Sn2BeNb3Ta3 (P-62m, No. 189) (element: Sn) was studied in PBEsol, harmonic, where its lowest Γ-point optical phonon frequency (PBEsol, negative if imaginary) equals 96 1/cm, its ω_max(Γ) (PBEsol, no NAC) equals 648 1/cm, its lowest cell-doubling zone-boundary phonon frequency from PBEsol (imaginary frequencies given as negative) equals 45 1/cm, its GGA-PBEsol frequency of the leading phonon instability (negative, 0 if absent) equals 0 1/cm, its highest phonon frequency calculated with PBEsol equals 672 1/cm and its ⟨ωph⟩ from PBEsol equals 199 1/cm.
rubidium hexafluorostannate (Rb2SnF6) (Fm-3m, No. 225) was studied in PBEsol, harmonic, where its lowest Γ-point optical phonon frequency (PBEsol, negative if imaginary) equals -43 1/cm, its ω_max(Γ) (PBEsol, no NAC) equals 546 1/cm, its lowest cell-doubling zone-boundary phonon frequency from PBEsol (imaginary frequencies given as negative) equals -38 1/cm, its GGA-PBEsol frequency of the leading phonon instability (negative, 0 if absent) equals -43 1/cm, its highest phonon frequency calculated with PBEsol equals 569 1/cm and its PBEsol frequency of the octahedral tilting mode (imaginary modes shown as negative) equals -43 1/cm.
BePdSi3 (P3m1, No. 156) was studied in PBEsol, harmonic, where its lowest Γ-point optical phonon frequency (PBEsol, negative if imaginary) equals 39 1/cm, its ω_max(Γ) (PBEsol, no NAC) equals 527 1/cm, its lowest cell-doubling zone-boundary phonon frequency from PBEsol (imaginary frequencies given as negative) equals -31 1/cm, its GGA-PBEsol frequency of the leading phonon instability (negative, 0 if absent) equals -31 1/cm and its highest phonon frequency calculated with PBEsol equals 537 1/cm.
Within PBEsol, harmonic, CsIn4As2 (I4/mmm) (element: Cs) is found to have a lowest Γ-point optical phonon frequency (PBEsol, negative if imaginary) of 12 1/cm, an ω_max(Γ) (PBEsol, no NAC) of 214 1/cm, a lowest cell-doubling zone-boundary phonon frequency from PBEsol (imaginary frequencies given as negative) of 4 1/cm, a GGA-PBEsol frequency of the leading phonon instability (negative, 0 if absent) of 0 1/cm, a highest phonon frequency calculated with PBEsol of 219 1/cm and a ⟨ωph⟩ from PBEsol of 98 1/cm.
Within PBEsol, harmonic, Pd7Ca4Ge6 (Im-3m, No. 229) (element: Pd) is found to have a lowest Γ-point optical phonon frequency (PBEsol, negative if imaginary) of 64 1/cm, an ω_max(Γ) (PBEsol, no NAC) of 253 1/cm, a lowest cell-doubling zone-boundary phonon frequency from PBEsol (imaginary frequencies given as negative) of 53 1/cm, a GGA-PBEsol frequency of the leading phonon instability (negative, 0 if absent) of 0 1/cm, a highest phonon frequency calculated with PBEsol of 253 1/cm and a ⟨ωph⟩ from PBEsol of 152 1/cm.
HfTc2Sb (Fm-3m) (element: Sb) was studied in PBEsol, harmonic, where its lowest Γ-point optical phonon frequency (PBEsol, negative if imaginary) equals 160 1/cm, its ω_max(Γ) (PBEsol, no NAC) equals 192 1/cm, its lowest cell-doubling zone-boundary phonon frequency from PBEsol (imaginary frequencies given as negative) equals 103 1/cm, its GGA-PBEsol frequency of the leading phonon instability (negative, 0 if absent) equals 0 1/cm, its highest phonon frequency calculated with PBEsol equals 224 1/cm and its ⟨ωph⟩ from PBEsol equals 163 1/cm.
NiYbGeF (P4/nmm, No. 129) was studied in PBEsol, harmonic, where its lowest Γ-point optical phonon frequency (PBEsol, negative if imaginary) equals 77 1/cm, its ω_max(Γ) (PBEsol, no NAC) equals 302 1/cm, its lowest cell-doubling zone-boundary phonon frequency from PBEsol (imaginary frequencies given as negative) equals 49 1/cm, its GGA-PBEsol frequency of the leading phonon instability (negative, 0 if absent) equals 0 1/cm, its highest phonon frequency calculated with PBEsol equals 308 1/cm and its ⟨ωph⟩ from PBEsol equals 175 1/cm.
calcium imide (CaNH) (R3m, No. 160) was studied in PBEsol, harmonic, where its lowest Γ-point optical phonon frequency (PBEsol, negative if imaginary) equals 208 1/cm, its ω_max(Γ) (PBEsol, no NAC) equals 3204 1/cm, its lowest cell-doubling zone-boundary phonon frequency from PBEsol (imaginary frequencies given as negative) equals 106 1/cm, its GGA-PBEsol frequency of the leading phonon instability (negative, 0 if absent) equals 0 1/cm, its highest phonon frequency calculated with PBEsol equals 3219 1/cm and its ⟨ωph⟩ from PBEsol equals 711 1/cm.
CaGeO3 (R-3c) was studied in PBEsol, harmonic, where its lowest Γ-point optical phonon frequency (PBEsol, negative if imaginary) equals 54 1/cm, its ω_max(Γ) (PBEsol, no NAC) equals 780 1/cm, its lowest cell-doubling zone-boundary phonon frequency from PBEsol (imaginary frequencies given as negative) equals 83 1/cm, its GGA-PBEsol frequency of the leading phonon instability (negative, 0 if absent) equals 0 1/cm, its highest phonon frequency calculated with PBEsol equals 780 1/cm and its ⟨ωph⟩ from PBEsol equals 345 1/cm.
Within PBEsol, harmonic, B2 thorium monotelluride is found to have a lowest Γ-point optical phonon frequency (PBEsol, negative if imaginary) of 125 1/cm, an ω_max(Γ) (PBEsol, no NAC) of 125 1/cm, a lowest cell-doubling zone-boundary phonon frequency from PBEsol (imaginary frequencies given as negative) of 78 1/cm, a GGA-PBEsol frequency of the leading phonon instability (negative, 0 if absent) of 0 1/cm, a highest phonon frequency calculated with PBEsol of 136 1/cm and a ⟨ωph⟩ from PBEsol of 105 1/cm.
MnCoCa2O6 (R-3, No. 148) was studied in PBEsol, harmonic, where its lowest Γ-point optical phonon frequency (PBEsol, negative if imaginary) equals 60 1/cm, its ω_max(Γ) (PBEsol, no NAC) equals 709 1/cm, its lowest cell-doubling zone-boundary phonon frequency from PBEsol (imaginary frequencies given as negative) equals 76 1/cm, its GGA-PBEsol frequency of the leading phonon instability (negative, 0 if absent) equals 0 1/cm, its highest phonon frequency calculated with PBEsol equals 709 1/cm and its ⟨ωph⟩ from PBEsol equals 332 1/cm.
InZr3C (Pm-3m, No. 221) was studied in PBEsol, harmonic, where its lowest Γ-point optical phonon frequency (PBEsol, negative if imaginary) equals 132 1/cm, its ω_max(Γ) (PBEsol, no NAC) equals 579 1/cm, its lowest cell-doubling zone-boundary phonon frequency from PBEsol (imaginary frequencies given as negative) equals -26 1/cm, its GGA-PBEsol frequency of the leading phonon instability (negative, 0 if absent) equals -26 1/cm, its highest phonon frequency calculated with PBEsol equals 586 1/cm and its wavenumber of the octahedral tilting phonon from DFT-PBEsol (imaginary modes listed as negative) equals 76 1/cm.
PbSnO3 (R3c) was studied in PBEsol, harmonic, where its lowest Γ-point optical phonon frequency (PBEsol, negative if imaginary) equals 63 1/cm, its ω_max(Γ) (PBEsol, no NAC) equals 708 1/cm, its lowest cell-doubling zone-boundary phonon frequency from PBEsol (imaginary frequencies given as negative) equals 54 1/cm, its GGA-PBEsol frequency of the leading phonon instability (negative, 0 if absent) equals 0 1/cm, its highest phonon frequency calculated with PBEsol equals 708 1/cm and its ⟨ωph⟩ from PBEsol equals 271 1/cm.
Within PBEsol, harmonic, Al3Ir4Mg (Im-3m, No. 229) is found to have a lowest Γ-point optical phonon frequency (PBEsol, negative if imaginary) of 121 1/cm, an ω_max(Γ) (PBEsol, no NAC) of 385 1/cm, a lowest cell-doubling zone-boundary phonon frequency from PBEsol (imaginary frequencies given as negative) of 95 1/cm, a GGA-PBEsol frequency of the leading phonon instability (negative, 0 if absent) of 0 1/cm, a highest phonon frequency calculated with PBEsol of 434 1/cm and a ⟨ωph⟩ from PBEsol of 231 1/cm.
AuScGe (P-6m2, No. 187) (element: Au) was studied in PBEsol, harmonic, where its lowest Γ-point optical phonon frequency (PBEsol, negative if imaginary) equals 75 1/cm, its ω_max(Γ) (PBEsol, no NAC) equals 252 1/cm, its lowest cell-doubling zone-boundary phonon frequency from PBEsol (imaginary frequencies given as negative) equals 53 1/cm, its GGA-PBEsol frequency of the leading phonon instability (negative, 0 if absent) equals 0 1/cm, its highest phonon frequency calculated with PBEsol equals 255 1/cm and its ⟨ωph⟩ from PBEsol equals 152 1/cm.
InPd5P (P4/mmm, No. 123) was studied in PBEsol, harmonic, where its lowest Γ-point optical phonon frequency (PBEsol, negative if imaginary) equals 82 1/cm, its ω_max(Γ) (PBEsol, no NAC) equals 336 1/cm, its lowest cell-doubling zone-boundary phonon frequency from PBEsol (imaginary frequencies given as negative) equals 44 1/cm, its GGA-PBEsol frequency of the leading phonon instability (negative, 0 if absent) equals 0 1/cm, its highest phonon frequency calculated with PBEsol equals 344 1/cm and its ⟨ωph⟩ from PBEsol equals 165 1/cm.
BeIr2Ge2 (P-3m1, No. 164) (element: Ge) was studied in PBEsol, harmonic, where its lowest Γ-point optical phonon frequency (PBEsol, negative if imaginary) equals 100 1/cm, its ω_max(Γ) (PBEsol, no NAC) equals 434 1/cm, its lowest cell-doubling zone-boundary phonon frequency from PBEsol (imaginary frequencies given as negative) equals 54 1/cm, its GGA-PBEsol frequency of the leading phonon instability (negative, 0 if absent) equals 0 1/cm, its highest phonon frequency calculated with PBEsol equals 434 1/cm and its ⟨ωph⟩ from PBEsol equals 182 1/cm.
rock-salt zirconium monoarsenide (at: L) was studied in PBEsol, harmonic, where its lowest Γ-point optical phonon frequency (PBEsol, negative if imaginary) equals 241 1/cm, its ω_max(Γ) (PBEsol, no NAC) equals 241 1/cm, its lowest cell-doubling zone-boundary phonon frequency from PBEsol (imaginary frequencies given as negative) equals 68 1/cm, its GGA-PBEsol frequency of the leading phonon instability (negative, 0 if absent) equals 0 1/cm, its highest phonon frequency calculated with PBEsol equals 248 1/cm and its ⟨ωph⟩ from PBEsol equals 163 1/cm.
CaPrNi2O6 (R32) was studied in PBEsol, harmonic, where its lowest Γ-point optical phonon frequency (PBEsol, negative if imaginary) equals -71 1/cm, its ω_max(Γ) (PBEsol, no NAC) equals 626 1/cm, its lowest cell-doubling zone-boundary phonon frequency from PBEsol (imaginary frequencies given as negative) equals -49 1/cm, its GGA-PBEsol frequency of the leading phonon instability (negative, 0 if absent) equals -71 1/cm and its highest phonon frequency calculated with PBEsol equals 626 1/cm.
Within PBEsol, harmonic, Ir2SnSe2S (Pm, No. 6) (element: Sn) is found to have a lowest Γ-point optical phonon frequency (PBEsol, negative if imaginary) of 93 1/cm, an ω_max(Γ) (PBEsol, no NAC) of 335 1/cm, a lowest cell-doubling zone-boundary phonon frequency from PBEsol (imaginary frequencies given as negative) of 57 1/cm, a GGA-PBEsol frequency of the leading phonon instability (negative, 0 if absent) of 0 1/cm, a highest phonon frequency calculated with PBEsol of 341 1/cm and a ⟨ωph⟩ from PBEsol of 189 1/cm.
SrNaN (P4/nmm, No. 129) was studied in PBEsol, harmonic, where its lowest Γ-point optical phonon frequency (PBEsol, negative if imaginary) equals -14 1/cm, its ω_max(Γ) (PBEsol, no NAC) equals 361 1/cm, its lowest cell-doubling zone-boundary phonon frequency from PBEsol (imaginary frequencies given as negative) equals -30 1/cm, its GGA-PBEsol frequency of the leading phonon instability (negative, 0 if absent) equals -30 1/cm and its highest phonon frequency calculated with PBEsol equals 410 1/cm.
cesium hexabromobismuthate(III) (Cs3BiBr6) (P42/m, No. 84) was studied in PBEsol, harmonic, where its lowest Γ-point optical phonon frequency (PBEsol, negative if imaginary) equals 13 1/cm, its ω_max(Γ) (PBEsol, no NAC) equals 154 1/cm, its lowest cell-doubling zone-boundary phonon frequency from PBEsol (imaginary frequencies given as negative) equals 11 1/cm, its GGA-PBEsol frequency of the leading phonon instability (negative, 0 if absent) equals 0 1/cm, its highest phonon frequency calculated with PBEsol equals 163 1/cm and its ⟨ωph⟩ from PBEsol equals 68 1/cm.
As measured, KNbO3 (orthorhombic perovskite, Amm2) has a highest zone-centre phonon of 601 cm⁻¹ (ceramic, Raman). Within PBEsol, harmonic, potassium niobium oxide (KNbO3) (Pnma, No. 62) is found to have a lowest Γ-point optical phonon frequency (PBEsol, negative if imaginary) of 99 1/cm, an ω_max(Γ) (PBEsol, no NAC) of 887 1/cm, a lowest cell-doubling zone-boundary phonon frequency from PBEsol (imaginary frequencies given as negative) of 73 1/cm, a GGA-PBEsol frequency of the leading phonon instability (negative, 0 if absent) of 0 1/cm, a highest phonon frequency calculated with PBEsol of 887 1/cm and a ⟨ωph⟩ from PBEsol of 317 1/cm.
chalcopyrite LiInTe2 (I-42d) was studied in PBEsol, harmonic, where its lowest Γ-point optical phonon frequency (PBEsol, negative if imaginary) equals 39 1/cm, its ω_max(Γ) (PBEsol, no NAC) equals 327 1/cm, its lowest cell-doubling zone-boundary phonon frequency from PBEsol (imaginary frequencies given as negative) equals 26 1/cm, its GGA-PBEsol frequency of the leading phonon instability (negative, 0 if absent) equals 0 1/cm, its PBEsol wavenumber of the highest phonon mode equals 328 1/cm and its ⟨ωph⟩ from PBEsol equals 151 1/cm.
antiperovskite Sc3InN (Pm-3m) was studied in PBEsol, harmonic, where its lowest Γ-point optical phonon frequency (PBEsol, negative if imaginary) equals 153 1/cm, its ω_max(Γ) (PBEsol, no NAC) equals 488 1/cm, its lowest cell-doubling zone-boundary phonon frequency from PBEsol (imaginary frequencies given as negative) equals 111 1/cm, its GGA-PBEsol frequency of the leading phonon instability (negative, 0 if absent) equals 0 1/cm, its highest phonon frequency calculated with PBEsol equals 494 1/cm and its ⟨ωph⟩ from PBEsol equals 250 1/cm.
When LiCoO2 (R-3m) is measured, the highest zone-centre phonon is 594 cm⁻¹ (powder, Raman mapping). Within PBEsol, harmonic, O3-LCO is found to have a lowest Γ-point optical phonon frequency (PBEsol, negative if imaginary) of 240 1/cm, an ω_max(Γ) (PBEsol, no NAC) of 585 1/cm, a lowest cell-doubling zone-boundary phonon frequency from PBEsol (imaginary frequencies given as negative) of 84 1/cm, a GGA-PBEsol frequency of the leading phonon instability (negative, 0 if absent) of 0 1/cm, a highest phonon frequency calculated with PBEsol of 624 1/cm and a ⟨ωph⟩ from PBEsol of 410 1/cm.
sodium azide (NaN3) (I4/mcm, No. 140) (element: Na) was studied in PBEsol, harmonic, where its lowest Γ-point optical phonon frequency (PBEsol, negative if imaginary) equals 114 1/cm, its ω_max(Γ) (PBEsol, no NAC) equals 2115 1/cm, its lowest cell-doubling zone-boundary phonon frequency from PBEsol (imaginary frequencies given as negative) equals 77 1/cm, its GGA-PBEsol frequency of the leading phonon instability (negative, 0 if absent) equals 0 1/cm, its highest phonon frequency calculated with PBEsol equals 2178 1/cm and its ⟨ωph⟩ from PBEsol equals 503 1/cm.
Within PBEsol, harmonic, ordered Rb0.5Na0.5MgF3 (P4mm, No. 99) is found to have a lowest Γ-point optical phonon frequency (PBEsol, negative if imaginary) of 56 1/cm, an ω_max(Γ) (PBEsol, no NAC) of 470 1/cm, a lowest cell-doubling zone-boundary phonon frequency from PBEsol (imaginary frequencies given as negative) of -49 1/cm, a GGA-PBEsol frequency of the leading phonon instability (negative, 0 if absent) of -49 1/cm and a highest phonon frequency calculated with PBEsol of 557 1/cm.
InBe2AgTe4 (I-4, No. 82) was studied in PBEsol, harmonic, where its lowest Γ-point optical phonon frequency (PBEsol, negative if imaginary) equals 47 1/cm, its ω_max(Γ) (PBEsol, no NAC) equals 466 1/cm, its lowest cell-doubling zone-boundary phonon frequency from PBEsol (imaginary frequencies given as negative) equals 38 1/cm, its GGA-PBEsol frequency of the leading phonon instability (negative, 0 if absent) equals 0 1/cm, its PBEsol wavenumber of the highest phonon mode equals 470 1/cm and its ⟨ωph⟩ from PBEsol equals 187 1/cm.
CuScLi2Sb2 (P3m1, No. 156) (element: Sb) was studied in PBEsol, harmonic, where its lowest Γ-point optical phonon frequency (PBEsol, negative if imaginary) equals 87 1/cm, its ω_max(Γ) (PBEsol, no NAC) equals 438 1/cm, its lowest cell-doubling zone-boundary phonon frequency from PBEsol (imaginary frequencies given as negative) equals 53 1/cm, its GGA-PBEsol frequency of the leading phonon instability (negative, 0 if absent) equals 0 1/cm, its highest phonon frequency calculated with PBEsol equals 450 1/cm and its ⟨ωph⟩ from PBEsol equals 197 1/cm.
Within PBEsol, harmonic, LaNi2Rh2Si (Cmmm) is found to have a lowest Γ-point optical phonon frequency (PBEsol, negative if imaginary) of 90 1/cm, an ω_max(Γ) (PBEsol, no NAC) of 369 1/cm, a lowest cell-doubling zone-boundary phonon frequency from PBEsol (imaginary frequencies given as negative) of 27 1/cm, a GGA-PBEsol frequency of the leading phonon instability (negative, 0 if absent) of 0 1/cm, a highest phonon frequency calculated with PBEsol of 399 1/cm and a ⟨ωph⟩ from PBEsol of 177 1/cm.
Within PBEsol, harmonic, Pt2Al3 (P-3m1) is found to have a lowest Γ-point optical phonon frequency (PBEsol, negative if imaginary) of 111 1/cm, an ω_max(Γ) (PBEsol, no NAC) of 356 1/cm, a lowest cell-doubling zone-boundary phonon frequency from PBEsol (imaginary frequencies given as negative) of 64 1/cm, a GGA-PBEsol frequency of the leading phonon instability (negative, 0 if absent) of 0 1/cm, a highest phonon frequency calculated with PBEsol of 400 1/cm and a ⟨ωph⟩ from PBEsol of 210 1/cm.